powellite (CaMoO₄) | PET-OMat-S (machine-learned potential) | volume per atom: 13 Å³ per atom [lab value: volume = 12.99 Å³/atom (298 K, diffraction)]
2H-WTe2 (space group P63/mmc), +2.4% biaxial strain in the (0001) plane | DFT (LDA) | lowest optical-branch frequency at the BZ center (negative for an imaginary mode): 25.03 cm-1
ilmenite CdSnO₃ (space group R-3) | DD-r2SCANH | theoretical E_gap: 3.7 eV [lab value: band gap = 3.07 eV (ilmenite)]
SrCuSn₃ (space group I4mm) | DFT (r2SCAN) | electronic density of states near the Fermi level (within about 0.2 eV): 0.261 states/eV per atom | Drude plasma energy ħω_p averaged over directions: 5.100 eV | in-plane Drude plasma frequency: 6.040 eV | Drude plasma frequency for light polarized along c: 2.249 eV | orientation-averaged ρλ product: 20.54 10⁻¹⁶ Ω m² | basal-plane resistivity scaling figure of merit (ρ0λ): 15.22 10⁻¹⁶ Ω m²
ScRh₂NiB (space group P4/mmm) | DFT (PBEsol) | electronic density of states near the Fermi level (within about 0.2 eV): 0.062 states/eV per atom
Mg₃Cd₃S₅Se (space group P3m1) | DFT (PBEsol) (remark: doubtful) | c-axis phonon thermal conductivity κph at T = 300 K: 4.494 W/(m K)
CdHg₅Se₂Te₄ (space group Cm), at 2 GPa | Stillinger-Weber (force field) (remark: without LO-TO splitting) | maximum zone-center phonon frequency (no LO-TO splitting): 236 cm-1
BaPbTe₂ (space group R-3m), on the lattice of SrPbTe2 | DFT (r2SCAN) | nearest-neighbor distance averaged over all atoms: 3.281 Å | average Ba-site bond length (6 nearest neighbors): 3.398 Å
Ga₂Al₂NP₃ (space group C2) | DD-RSH-CAM | theoretical E_gap: 1.8 eV
Cu₂Te (space group P4₃2₁2) | PET-OMat-S (machine-learned potential) | volume per atom: 19 Å³ per atom
Cu2GeS3 (space group Imm2), -2.25% uniaxial strain along [010] | r2SCAN+SOC | electronic density of states near the Fermi level (within about 0.2 eV): 0.071 states/eV per atom | total energy per atom referenced to zero strain: 3.285 meV atom⁻¹ | stress along the uniaxial loading direction (positive for tension): -2.537 GPa
monoclinic AgCNS | DFT (PBEsol) | theoretical minimum direct band gap: 2.505 eV